With PBE, we obtain for the (100) surface of monoclinic CoGe (C2/m) (5.7 Å film) an E_vac − EF of 4.42 eV. Calculations on the (110) surface of ScHfCu2 (P4/mmm) (6.8 Å film) with r2SCAN yield an E_vac − EF of 3.81 eV. Calculations on a (110)-oriented tetragonal Fe2CoPd surface (P4/mmm) (7.8 Å film) with PBE yield an E_vac − EF of 4.62 eV. With PBE, we obtain for a (001)-oriented film of Hf2Au (about 12 Å thick) an E_vac − EF of 4.05 eV. Calculations on the (110) surface of BeAlB (F-43m) (5.2 Å film) with PBE+D3(BJ) yield an E_vac − EF of 4.63 eV. With r2SCAN, we obtain for a (010)-oriented orthorhombic Au2AgSn surface (Cmcm) (10.2 Å film) an E_vac − EF of 4.58 eV. Calculations on the (10-10) surface of Hf2CH (R-3m) (4.7 Å film) with PBEsol yield an E_vac − EF of 3.98 eV. Calculations on a (001)-oriented FeSi-type CrSi surface (11.4 Å film) with r2SCAN (remark: doubtful) yield an E_vac − EF of 4.46 eV. In experiments on CrSi (P213), the work function is 3.47 eV (298 K). Calculations on the (110) surface of MnSb4 (C2/m) (3.9 Å film) with RPBE yield an E_vac − EF of 4.05 eV. Calculations on a (100)-oriented orthorhombic CoNi2Si6 surface (Immm) (5.7 Å film) with vdW-DF-C09 yield an E_vac − EF of 4.85 eV. Calculations on a (100)-oriented tetragonal LaNiBN surface (P4/nmm) (5.6 Å film) with r2SCAN yield an E_vac − EF of 2.83 eV. With PBEsol, we obtain for a (110)-oriented film of AgCl (about 10 Å thick, with Au for the outermost Ag) (remark: doubtful) an E_vac − EF of 5.81 eV. With PBEsol, we obtain for an atomically thin sheet of graphite (C) (P6_3/mmc) (3 layers) (remark: doubtful) an E_vac − EF of 4.37 eV. Experiment gives C (graphene monolayer, P63/mmc) a work function of 4.4 eV (monolayer, UPS). Calculations on the point defect P(Te) (site 2 of 4) in a sheet of ordered W0.5Mo0.5Te2 (12.5% P) with optB88-vdW (remark: doubtful) yield an E_vac − EF of 4.69 eV. Calculations on a (311)-oriented fcc Sn surface (8.6 Å film) with r2SCAN (remark: doubtful: the cells may differ in a second way, such as a distortion that only some of them made, so their differences needn't come from the stated change) yield an E_vac − EF of 4.01 eV. Experimentally, Sn (hexagonal) has a work function of 4.38 eV (photoelectric effect). Calculations on a (010)-oriented orthorhombic HfTaNbC3 surface (Imm2) (4.5 Å film) with rev-vdW-DF2 yield an E_vac − EF of 3.42 eV.